DFT results

B2NP (space group P-6m2, hexagonal) was studied in rev-vdW-DF2, where its B0 equals 93 GPa.
PbZrO3 (space group P4mm) was studied in HSE06@PBE, where its calculated minimum direct band gap equals 3.702 eV.
MnBr2 (manganous bromide) (space group C2/m, monoclinic) was studied in r2SCAN+rVV10, where its net magnetic moment μ equals 0.00 μB per atom.
Hf3N4 (space group Fd-3m) was studied in PBE, where its volume equals 13.4 A^3/atom. Measurements on Hf3N4 (I-43d) find a volume of 10.75 Å³/atom (diffraction).